LiGeSe2 (P-1): calculated and measured properties

Volume
- calculated, DFT (r2SCAN): 23.79 Å³/atom
- expt.: 23.17 Å³/atom (296 K, diffraction)

Band gap
- calculated, hybrid DFT (HSE06): 2.06 eV
- calculated, DFT (r2SCAN): 1.55 eV
- expt.: 2.08 eV (UV-visible-NIR diffuse reflectance)